Si5C4Ge (I-4m2) by PET-MAD-S 1.6 (machine-learned potential) -> volume 11.9 Å³/atom
MgAu2GeS2Se2 (C2) by r2SCAN+D3(BJ) -> calculated band gap 1.45 eV
NaCaAt3 (P6_3/mmc), at a pressure of 2 GPa by DFT (PBEsol) -> volume 40.3 Å³/atom
In2GaAlN4 (R3m) by PET-OMAD-S+D3(BJ) (machine-learned potential) -> formation energy -0.50 eV/atom
CaCd2As2 (I4/mmm), lattice parameters set to CaAg2As2 values by HSE06 hybrid DFT -> calculated band gap 0.00 eV
GeHgS2 (P-3m1) by r2SCAN meta-GGA -> density 6.109 g/cm³, mean distance to the nearest neighbour 2.660 Å, lattice constant a 3.415 Å, lattice constant c 9.079 Å, mean distance from the Ge site to its 6 nearest neighbours 2.409 Å
KYS2 (R-3m), -1% (11-20) biaxial strain by HSE06 hybrid DFT -> calculated band gap 3.28 eV; vs experiment: KYS2 (R-3m): band gap 4.01 eV (doped, band edge in photoluminescence excitation)
Ga2CS (I-42d), lattice parameters set to Al2CS values by DD-r2SCANH -> calculated smallest direct gap 2.743 eV
In2AlGaNSb3 (Pmm2) by r2SCAN meta-GGA (remark: doubtful: the cell and its end members may not have kept one structure) -> energy of mixing from In2Al2NSb3 and In2Ga2NSb3 in the Pmm2 structure 37.30 meV/atom
Ba2CrVSO5 (I4mm), on the lattice of Ba2CrNbSO5 by DFT (PBEsol) -> largest spin moment on one atom 2.466 μB
CuPdP (F-43m) by HSE06 hybrid DFT -> calculated band gap 0.00 eV
Pb2Sn3HgSe6 (Cm) by r2SCAN meta-GGA -> mean electron effective mass 0.19 m_e